crystal  symmetry  system  theory  remark  work function Φ [eV]  lab value
tetragonal lanthanum iron silicide LaFeSi  P4/nmm, #129  (100)-oriented surface, 8.1 Å thick film  revPBE  doubtful  3.07  LaFeSi (P4/nmm): work function = 3.2 eV (powder)
GeIn2Te4  -  isolated sheet  DFT (LDA)  -  5.35  -
L12 AlFe3  Pm-3m, #221  (111)-oriented surface, 4.2 Å thick film  DFT (PBE)  -  4.81  -
W3MoSi8  Cmmm  (010) surface, 11.7 Å film  DFT (PBEsol)  -  4.48  -
CoFe  R-3m  (11-20) surface, 8.7 Å film  DFT (PBEsol)  -  4.33  -
tetragonal intermetallic W2Ni  I4/mmm, #139  (001)-oriented surface, 8.3 Å thick film  RPBE  -  3.78  -
Li2AgP  P63/mmc  (0001) surface, 11.5 Å film  PW91  -  2.08  -
VNiSi  F-43m  (110) surface, 3.8 Å film  DFT (PBEsol)  -  4.53  -
MnP-type NiSi  Pnma, #62  (100)-oriented surface, 5.1 Å thick film  DFT (PBEsol)  -  4.92  NiSi (Pnma): work function = 4.82 eV
iron antimonide FeSb2  -  (010)-cut slab, ~13 Å thick, outermost Sb replaced by Sn  DFT (PBEsol)  -  4.07  -
ordered In0.5Ga0.5S0.5Se0.5  -  Mg(In) defect in a sheet, substitution level 1/9  BLYP+D3  doubtful  5.40  -
monoclinic TiPtSe2Te2  Pm, #6  isolated sheet, 1L nanosheet  optB88-vdW  doubtful  4.35  -
Nb2AsP  Imm2  (010) surface, 8.4 Å film  DFT (LDA)  -  4.81  -
γ-TiCu  -  (001)-oriented surface, 5.8 Å thick film  DFT (PBE)  -  4.17  -
NbNiAl2  I-4m2  (100) surface, 3.8 Å film  DFT (LDA)  -  3.80  -
Heusler TiFe2Sn  -  (110)-oriented surface, 8.4 Å thick film  DFT (PBE)  doubtful  4.34  -
hexagonal zirconium sulfide ZrS  P6_3/mmc, #194  (10-10)-oriented surface, 8.7 Å thick film  DFT (LDA)  -  3.88  -
orthorhombic intermetallic Fe2PtNi  Pmmm, #47  (110)-oriented surface, 4.2 Å thick film  WC  -  4.97  -
Zr2NbC2N  P-3m1  (10-10) surface, 11.2 Å film  AM05  -  3.22  -
rutile VO2  P4_2/mnm, #136  (100)-oriented surface, 11.5 Å thick film  DFT (PBE)  -  5.78  VO2 (P21/c): work function = 4.81 eV
hexagonal manganese iridium cobalt germanide Mn2IrCoGe2  P-6m2, #187  (11-20)-oriented surface, 6.2 Å thick film  DFT (PBEsol)  -  4.79  -
intermetallic RuAl  -  (110)-cut slab, ~12 Å thick, outermost Al replaced by Mg  DFT (LDA)  -  4.09  -
hexagonal Re  P6_3/mmc, #194  (10-11)-oriented surface, 8.7 Å thick film  DFT (PBE)  -  4.81  Re (hcp, P63/mmc): work function = 4.95 eV (polycrystal, approximate)
rock salt HfN  -  (001)-oriented surface, 11.3 Å thick film  DFT (PBE)  -  2.32  HfN (Fm-3m): work function = 3.7 eV
orthorhombic intermetallic CoNiCu  Imm2, #44  (010)-oriented surface, 3.6 Å thick film  DFT (r2SCAN)  -  4.71  -
LaSn2  Cmmm  (100) surface, 4.5 Å film  DFT (PBEsol)  -  3.33  -
Hf2CN  P4/mmm  (110) surface, 6.8 Å film  DFT (PBEsol)  -  2.91  -
monoclinic TiSiGe  P2/c, #13  (001)-oriented surface, 12.0 Å thick film  DFT (PBE)  -  4.68  -
Sb  -  (0001)-cut slab, ~11 Å thick, outermost Sb replaced by As  hybrid DFT (HSE06)  doubtful: this k-mesh is coarse for a metal  5.13  -
RhCo  R-3m  (10-10) surface, 3.8 Å film  DFT (PBEsol)  -  4.83  -
Al  Fm-3m  (110) surface, 17.0 Å film  PBEsol+D3(BJ)  -  4.06  work function = 4.3 eV (fcc, (110) face, ultraviolet photoemission)
HfSnS2Se2  -  neutral Sn(S) defect in a sheet, 36-atom supercell  DFT (PBEsol)  doubtful  5.39  -